Computed values

With a fit to the RPA's screening (on r²SCAN's bands), we obtain for CsSr₂Br₅ (I4/mcm, No. 140) an inverse range of the screening of 1.22 Å⁻¹.
With r²SCAN+U, we obtain for Li2Ni2TeO6 (Cm) a largest atomic moment of 1.68 μB, a magnetisation of 0.00 T and a lead of parallel spins over the best other order of -4 meV per magnetic atom.
With DFT (r2SCAN), we obtain for BaNbF7 (P21/m) an energy of formation of -3.74 eV per atom.
With PBEsol+DMFT at 600 K with a fixed double counting, we obtain for Mn₄FeGe (I4₁/amd, No. 141) (double counting: fixed, kelvin: 600) a magnetic ions' share of the states at the poorer edge of the gap by DMFT, taken as 0 if there is no gap or a wide band sets it of 0.0 %.
Calculations on Th₃SnGe (Cmmm, No. 65) with DFT (r2SCAN) yield a bulk modulus of 82 GPa.
With r²SCAN+rVV10, we obtain for BaFe2S3 (Amm2) an energy of formation of -1.24 eV per atom.
Calculations on CsFe₂OCl₅ (P4/mmm, No. 123) with r²SCAN+U+rVV10 yield a largest atomic moment of 3.54 μB, a magnetisation of 0.00 T and a lead of parallel spins over the best other order of -332 meV per magnetic atom.
Calculations on Rb2Ga4O7 (P-31m) with DFT (r2SCAN) yield a volume of 12.4 Å³ per atom.
Calculations on LaBiReO₅ (C2/m, No. 12) with DFT (r2SCAN) yield a density of 8.43 g/cm³, an energy above competing phases of 62 meV/atom and a cohesive energy of 5.71 eV/atom.
Calculations on SnF₄ (Fdd2, No. 43) with r²SCAN+rVV10 yield a density of 5.06 g/cm³, an energy above competing phases of 41 meV/atom and a cohesive energy of 4.03 eV/atom. Measurements on SnF4 (I4/mmm) find a cohesive energy of 3.69 eV per atom (heats of formation). Measurements on SnF4 (tetragonal, I4/mmm) find a density of 4.78 g/cm³.
With r²SCANh, we obtain for koechlinite (Bi₂MoO₆) a calculated least direct gap of 3.23 eV, a calculated band gap with spin-orbit coupling of 3.18 eV, a density of 8.10 g/cm³ and an energy above competing phases of -18 meV/atom. In the lab, it shows a band gap of 2.54 eV (orthorhombic Aurivillius, powder, UV-vis diffuse reflectance) and a density of 8.25 g/cm³ (γ, X-ray density, X-ray diffraction).
Calculations on TiSn2S4 (Pbam) with r²SCAN+rVV10 yield a volume of 24.7 Å³ per atom.
With DFT (r2SCAN), we obtain for YNiGe2 (Immm) a density of 6.95 g/cm³, an energy above competing phases of 14 meV/atom, a cohesive energy of 4.86 eV/atom and a states at Fermi level of 0.37 per eV per atom.
With HSEsol, we obtain for Cs₂CaSnBr₆ (P2₁/c, No. 14) a net moment of 0.00 μB per atom.
Calculations on B₂P₃ (Cmc2₁, No. 36) with hybrid DFT (HSE06) yield a calculated least direct gap of 1.50 eV.
With DFT-PBE, we obtain for Sc₂Cu (I4/mcm, No. 140) a largest atomic moment of 0.27 μB, a magnetisation of 0.21 T, a size of the spin polarisation at Fermi level of 4 % and a lead of parallel spins over the best other order of 14 meV per magnetic atom.
Calculations on CdSiP₂ (I-42d, No. 122) with DFT (r2SCAN) yield a density of 3.96 g/cm³, an energy above competing phases of -114 meV/atom and a cohesive energy of 3.42 eV/atom. When CdSiP2 (I-42d) is measured, the density is 4 g/cm³ (chalcopyrite).
With hybrid DFT (HSE06), we obtain for K₂HgSnSe₄ (I-42m, No. 121) an energy of formation of -0.83 eV per atom.
With r²SCAN+rVV10, we obtain for YZrI₆ (P-62m, No. 189) an energy of formation of -1.35 eV per atom.
With DFT-PBE, we obtain for AlTaO₄ (P2/c, No. 13) a volume of 11.7 Å³ per atom. In the lab, AlTaO4 (C2/m) shows a volume of 11.73 Å³/atom (diffraction).
With r²SCAN+U, we obtain for MnO (Pbca, No. 61) a density of 4.23 g/cm³. Measurements on MnO (manganosite, Fm-3m) find a density of 5.365 g/cm³ (from cell volume).
With DFT (r2SCAN), we obtain for NaLiSr₂F₆ (P2₁/c, No. 14) a density of 4.02 g/cm³, an energy above competing phases of 55 meV/atom and a cohesive energy of 4.87 eV/atom.
With r²SCAN+rVV10, we obtain for Rb₄PdC₁₆Cl₆ (Pm, No. 6) a net moment of 0.00 μB per atom.
Calculations on B₆O (R-3m, No. 166) with hybrid DFT (HSE06) yield a calculated least direct gap of 2.80 eV.